First-principles data

Within PBEsol+DMFT, NiSbSn (R-3m, no. 166) (biaxially strained by -1% in the (0001) plane) is found to have a computed energy gap of 0.00 eV.

Within DFT (r2SCAN), ordered In0.5Ga0.25Al0.25P (R3m, no. 160) (under biaxial strain of +1.6% in the (0001) plane, other dimensions fixed) is found to have a mean distance to the closest neighbouring atom of 2.445 Å, a shortest Al nearest-neighbour distance of 2.366 Å and a largest Al–ligand distance in the first coordination shell of 2.460 Å.

Hf2NbGe2 (P4/mbm) was studied in DFT (r2SCAN), where its ΔE_f equals -0.75 eV atom⁻¹.

AlBrI2 (P-1, no. 2) (at a pressure of 8 GPa) was studied in rev-vdW-DF2, where its computed energy gap equals 0.46 eV.

Within DFT (r2SCAN), TiNb4C4 (I4/m, no. 87) (+2% uniaxial strain parallel to [110]) is found to have a density of states within about 0.2 eV of the Fermi energy of 0.462 states/eV per atom, a strain-induced change in total energy of 5.689 meV/atom and a uniaxial stress (tension positive) of 7.310 GPa.

V2GaO6 (C2/m, no. 12) was studied in DFT (r2SCAN), where its mean atomic volume equals 10.5 Å^3/atom.

Within DFT (r2SCAN), YZnSb (P6_3/mmc, no. 194) is found to have a ΔE_f of -0.65 eV atom⁻¹.

Within DFT (r2SCAN), Sr4Zr3O10 (I4/mmm, no. 139) (-1% uniaxial strain parallel to [110]) is found to have a length of lattice vector a of 4.133 Å, a unit-cell edge length c of 29.32 Å, a density of 5.200 g/cm³, a mean distance to the closest neighbouring atom of 2.208 Å, a shortest Zr nearest-neighbour distance of 2.066 Å and a largest Zr–ligand distance in the first coordination shell of 2.105 Å.

Sn2H2Cl4 (P2_1/c, no. 14) was studied in rev-vdW-DF2 (remark: doubtful: it includes the strain energy of another functional's geometry), where its ΔE_f equals -0.59 eV atom⁻¹.

half-Heusler NdNiBi was studied in DFT (PBEsol), where its mean atomic volume equals 22.9 Å^3/atom.

Within PET-OMAD-S (machine-learned potential), Zr3Bi2Sb (Cmcm, no. 63) is found to have a polycrystalline shear modulus in the Voigt-Reuss-Hill approximation of 58.16 GPa, an E_VRH of 144.4 GPa, a ν_H of 0.241, a polycrystalline longitudinal sound velocity of 4.256 km s⁻¹, a transverse acoustic velocity v_T in polycrystalline form of 2.485 km s⁻¹ and a θ_D^el of 284.9 K.

RuFe3Al4 (P4/mmm, no. 123) was studied in PET-OMat-S (machine-learned potential), where its elastic tensor component C44 equals 120.7 GPa, its ν_H equals 0.303, its polycrystalline longitudinal sound velocity equals 6.475 km s⁻¹, its transverse acoustic velocity v_T in polycrystalline form equals 3.445 km s⁻¹ and its θ_D^el equals 495.4 K.

Within DFT (r2SCAN), Ti5WMn4 (P4/mmm, no. 123) is found to have a mean atomic volume of 13.6 Å^3/atom.

Ta2VRu3 (P6_3/mmc, no. 194) (at the lattice parameters of Ta2VFe3) was studied in DFT (r2SCAN), where its density of states within about 0.4 eV of the Fermi energy equals 0.972 states/eV per atom.

ZrNbV4 (Cm, no. 8) was studied in hybrid DFT (HSE06), where its computed energy gap equals 0.00 eV.

Mn4FeRu3Ni4In4 (P-43m, no. 215) was studied in DFT (PBEsol), where its density of states within about 0.4 eV of the Fermi energy equals 0.816 states/eV per atom, its spin polarisation in the vicinity of the Fermi level equals 38.20 % and its maximum local spin moment equals 3.219 μ_B.

Cr2PdTe6 (P-31m, no. 162) ([11-20] axis strained by +1%, remaining dimensions unchanged) was studied in OFR2, where its density of states within about 0.2 eV of the Fermi energy equals 0.419 states/eV per atom, its spin polarisation in the vicinity of the Fermi level equals 28.80 % and its maximum local spin moment equals 2.887 μ_B.

Hf3SnO8 (R-3m, no. 166) (at a pressure of 15 GPa) was studied in DFT (r2SCAN), where its mean atomic volume equals 10.2 Å^3/atom.

Within hybrid DFT (HSE06), TaWAl10 (P312, no. 149) is found to have an elastic tensor component C33 of 277.4 GPa, an elastic tensor component C44 of 105.7 GPa, a ν_H of 0.190, a polycrystalline longitudinal sound velocity of 6.811 km s⁻¹, a transverse acoustic velocity v_T in polycrystalline form of 4.213 km s⁻¹ and a θ_D^el of 553.7 K.

Sr2BiI (R-3m) was studied in MACE-MPA-0 (machine-learned potential) (remark: without LO-TO splitting), where its highest-frequency Γ mode without LO–TO splitting equals 108 1/cm.

Ta4NbC4 (I4/m, no. 87) was studied in MACE-MPA-0 (machine-learned potential) (remark: without LO-TO splitting), where its highest-frequency Γ mode without LO–TO splitting equals 636 1/cm.

In2AlN2As (P3m1, no. 156) (biaxially strained by +2% in the (0001) plane) was studied in PET-OMat-S (machine-learned potential), where its strain-induced change in total energy equals 6.081 meV/atom and its average in-plane stress (tensile positive) equals 2.737 GPa.

Within PET-MAD-S 1.6 (machine-learned potential), FrAgCu2S2 (C2/m, no. 12) (ordered C2/m structure with 33% unlike-atom pairs) (remark: doubtful: it relaxed to a cell whose proportions differ from the given one's by over 8%) is found to have a mean atomic volume of 30.0 Å^3/atom.

FeB (Pnma) (spins ferromagnetic) was studied in DFT (PBEsol), where its total magnetic moment per atom equals 0.55 μB per atom. In experiments on FeB (Pnma), the net moment is 0.55 μB/atom (from magnetic isotherms, on a polycrystal).

A sheet of Sb2S3 (+0.8% uniaxial strain along a shortest lattice vector) was studied in TPSS, where its computed E_g^dir equals 1.550 eV.

Within HSE06+D3(BJ), C4H20B4Br2N2O6 (P-1, no. 2) (at a pressure of 3 GPa) is found to have a computed energy gap of 4.95 eV.

V2Cu (Fmmm, no. 69) (biaxially strained by +0.8% in the (001) plane) was studied in DFT (r2SCAN), where its density of states within about 0.2 eV of the Fermi energy equals 0.785 states/eV per atom, its mean Fermi velocity ⟨v_F⟩ equals 3.517 10⁵ m/s, its strain-induced change in total energy equals 1.132 meV/atom and its average in-plane stress (tensile positive) equals 2.061 GPa.

Within DFT (r2SCAN), Cu3AuZn (C2/c) is found to have a density of states within about 0.2 eV of the Fermi energy of 0.284 states/eV per atom.

Within r2SCAN+rVV10, NiAs-type BaO (P63/mmc) (-2.4% biaxial strain in the (11-20) plane) is found to have a strain-induced change in total energy of 10.26 meV/atom and an average in-plane stress (tensile positive) of -3.170 GPa.

Within hybrid DFT (HSE06), Al3MoRu2 (P4/mmm, no. 123) is found to have a density of states within about 0.2 eV of the Fermi energy of 0.276 states/eV per atom.

CaCoCuSi2 (I-4m2, no. 119) was studied in SevenNet-0 (machine-learned potential), where its elastic tensor component C44 equals 44.16 GPa, its ν_H equals 0.333, its polycrystalline longitudinal sound velocity equals 5.868 km s⁻¹, its transverse acoustic velocity v_T in polycrystalline form equals 2.936 km s⁻¹ and its θ_D^el equals 392.1 K.

WFeB2 (Pnma, no. 62) ([001] axis strained by +2%, remaining dimensions unchanged) was studied in PET-OMat-S (machine-learned potential), where its strain-induced change in total energy equals 5.027 meV/atom and its uniaxial stress (tension positive) equals 7.874 GPa.